Computed values

Crystal; Space group; Functional; Heat of formation [eV per atom]; expt.
AlB2-type VB2; P6/mmm; MACE-MPA-0 (machine-learned potential); -0.7; formation enthalpy = -212.1 kJ/mol (298 K, solute-solvent drop calorimetry)
NaNCO; R3m; MACE-MPA-0 (machine-learned potential); -1.1; formation enthalpy = -405 kJ/mol (298.15 K, critically evaluated thermochemical data)
AgCu2Al intermetallic; P-3m1; GGA-PBEsol; 0.0; -
AlIn2N2P; I-4m2; r²SCAN; -0.4; -
M'-type yttrium tantalate; -; DFT-LDA; -3.7; formation enthalpy = -2067 kJ/mol (M' monoclinic, powder, 298 K, oxide melt solution calorimetry with literature oxide enthalpies)
Ba3Sr5; I4/mmm; r²SCAN; 0.0; -
PtRhCu6 intermetallic; P-6m2; PW91; 0.0; -